Calculated properties

- AgHgI3 [Cc], NSP calculation: r2SCAN+rVV10 bulk elastic modulus 13 GPa
- NbNi2 [Immm]: r²SCAN bulk elastic modulus 207 GPa
- LuPtSn [P-62m]: r²SCAN bulk elastic modulus 126 GPa
- CsSnIO6 [P312]: r²SCAN bulk elastic modulus 52 GPa
- MgPdTe [F-43m]: r²SCAN bulk elastic modulus 83 GPa
- CaMoO4 [I41/amd]: r²SCAN bulk elastic modulus 80 GPa; vs experimental value: CaMoO4 (I41/a): bulk modulus = 83 GPa
- NaOH [Pnma]: r2SCAN+rVV10 bulk elastic modulus 36 GPa
- CuCo3O6 [R3]: GGA-PBE bulk elastic modulus 226 GPa
- Li2TiO3 [C2/c]: r²SCAN bulk elastic modulus 135 GPa
- YbMgS2 [R-3m]: r²SCAN bulk elastic modulus 72 GPa
- rutile SnO2 [P42/mnm]: r2SCAN+rVV10 bulk elastic modulus 213 GPa; vs experimental value: bulk modulus = 212.3 GPa (single crystal, 298 K, ultrasonic pulse superposition)
- Ag2HgSnS4 [P-42c]: r2SCAN+rVV10 bulk elastic modulus 60 GPa
- Tl2WSe4 [Pnma]: r2SCAN+rVV10 bulk elastic modulus 20 GPa
- c-BN: r²SCAN bulk elastic modulus 392 GPa; vs experimental value: bulk modulus = 401 GPa (zincblende, ceramic)
- RhH [Fm-3m]: GGA-PBE bulk elastic modulus 219 GPa
- LiAlH4 [P3121]: r²SCAN bulk elastic modulus 7 GPa